Simulation summary

r²SCAN gives Ag3GaO3 (space group R32, #155) a mean atomic volume of 15 Å³/atom.
CHGNet 0.3.0 (machine-learned potential) gives Ni2PdIn3 (space group Cmmm, #65) ((001) plane strained biaxially by +2%) a mean atomic volume of 19 Å³/atom.
MACE-MPA-0 (machine-learned potential) gives Sr3Zr2HfO9 (space group P-3m1, #164) a mean atomic volume of 15 Å³/atom.
r²SCAN gives RuPdSi2 (space group Pmn21) a mean atomic volume of 14 Å³/atom.
GGA-PBEsol predicts that Cs2PbSnI6 (space group P4/mmm, #123) has a mean atomic volume of 50 Å³/atom.
PET-OMAD-S (machine-learned potential) predicts that Na2Zn2SiSe (space group P4mm) (-1.5% biaxial strain in the (001) plane) has a mean atomic volume of 20 Å³/atom.
MACE-MPA-0 (machine-learned potential) predicts that brunogeierite (GeFe2O4) has a mean atomic volume of 11 Å³/atom. As measured, it has a volume of 10.63 Å³/atom (diffraction).
SevenNet-0 (machine-learned potential) gives Ag4TiSe2S2 (space group P-421m, #113) a mean atomic volume of 25 Å³/atom.
r²SCAN gives TaW2MoN4 (space group P-3m1, #164) ((0001) plane strained biaxially by -2.4%) a mean atomic volume of 10 Å³/atom.
MEAM (force field) gives 2H-SiC (space group P63mc, #186) (hexagonal wurtzite as starting point) a mean atomic volume of 10 Å³/atom. Experimentally, SiC (P63mc) has a volume of 10.34 Å³/atom (diffraction).
DFT-LDA gives Cs2NaScCl6 (space group P4/mmm, #123) (8 GPa) a mean atomic volume of 22 Å³/atom.
GGA-PBEsol gives D022 TaGa3 ((001) plane strained biaxially by -1%) a mean atomic volume of 15 Å³/atom. Measurements on unstrained TaGa3 (I4/mmm) find a volume of 16.05 Å³/atom (diffraction).
PW91 gives Al2PAs (space group P-4m2, #115) (P-4m2 ordering, 67% unlike pairs) a mean atomic volume of 22 Å³/atom.
GGA-PBE gives KLaHf2O6 (space group Pmm2) a mean atomic volume of 14 Å³/atom.
PET-OMat-S (machine-learned potential) predicts that PbMgSeTe (space group R3m, #160) has a mean atomic volume of 28 Å³/atom.
PET-OMat-S (machine-learned potential) predicts that PtNiGeSi (space group Pmn21, #31) (-1.5% uniaxial deformation along [010]) has a mean atomic volume of 15 Å³/atom.
r²SCAN predicts that Sr2SnNbO6 (space group P4/mmm, #123) has a mean atomic volume of 13 Å³/atom.
GGA-PBE predicts that NiFe (space group Pm-3m, #221) (7.5 GPa) has a mean atomic volume of 11 Å³/atom. When NiFe (P4/mmm) at ambient pressure is measured, the volume is 11.49 Å³/atom (diffraction).
GGA-PBEsol gives RbC8 (space group P6/mmm, #191) ((0001) plane strained biaxially by -3%) (remark: doubtful: it relaxed to a cell whose proportions differ from the given one's by over 8%) a mean atomic volume of 13 Å³/atom.
revPBE gives CaPbS2 (space group P4/mmm, #123) a mean atomic volume of 26 Å³/atom.
PET-OMat-S (machine-learned potential) gives Al5InWO12 (space group P1) (-0.5% biaxial strain in the (001) plane) a mean atomic volume of 10 Å³/atom.
PET-OMat-S (machine-learned potential) predicts that CsGaRe2O6 (space group P4/mmm) (-2% biaxial strain in the (001) plane) has a mean atomic volume of 13 Å³/atom.
r²SCAN gives TlAuP2 (space group R3m) a mean atomic volume of 24 Å³/atom.
GGA-PBE predicts that GeSi3O8 (space group C2/m, #12) ((100) plane strained biaxially by -3%) has a mean atomic volume of 8 Å³/atom.
GGA-PBEsol predicts that YAlSe3 (space group R32) (-3% biaxial strain in the (0001) plane) has a mean atomic volume of 23 Å³/atom.
PW91 gives cubic perovskite PbSnO3 (space group Pm-3m, #221) a mean atomic volume of 14 Å³/atom. When PbSnO3 (Fd-3m) is measured, the volume is 15.39 Å³/atom (diffraction).
PET-OMat-S (machine-learned potential) predicts that K2ClBr (space group R-3m, #166) has a mean atomic volume of 35 Å³/atom.
PET-MAD-S 1.6 (machine-learned potential) gives orthorhombic ZnGeN2 (space group Pna21) (+0.5% biaxial strain in the (001) plane) a mean atomic volume of 11 Å³/atom. Experiment gives unstrained ZnGeN2 (Pna21) a volume of 11.40 Å³/atom (diffraction).
MACE-MPA-0 (machine-learned potential) predicts that GaAlO3 (space group R3m, #160) ((0001) plane strained biaxially by -2%) has a mean atomic volume of 10 Å³/atom.
GGA-PBE gives Pt3Zn3Sn2 (space group Pmm2, #25) a mean atomic volume of 18 Å³/atom.
r2SCAN+rVV10 predicts that NbSe2 (space group P63/mmc) (at 3 GPa) has a mean atomic volume of 21 Å³/atom. In the lab, NbSe2 (P63/mmc) at ambient pressure shows a volume of 21.44 Å³/atom (diffraction).
PET-OMat-S+D3(BJ) (machine-learned potential) predicts that Ga4TeSe3 (space group P3m1, #156) ((0001) plane strained biaxially by +2.4%) has a mean atomic volume of 27 Å³/atom.